BaNi2V2O8 (R-3): calculated and measured properties

Volume
- calculated, PBE: 13.05 Å³/atom
- calculated, PBEsol: 12.24 Å³/atom
- calculated, r2SCAN+U: 12.68 Å³/atom
- calculated, r2SCAN: 12.58 Å³/atom
- calculated, r2SCAN+rVV10: 12.3 Å³/atom
- calculated, PBE+U: 13.19 Å³/atom
- calculated, CHGNet 0.3.0 (machine-learned potential): 13.41 Å³/atom
- lab: 12.58 Å³/atom (diffraction)
- lab: 12.55 Å³/atom (diffraction)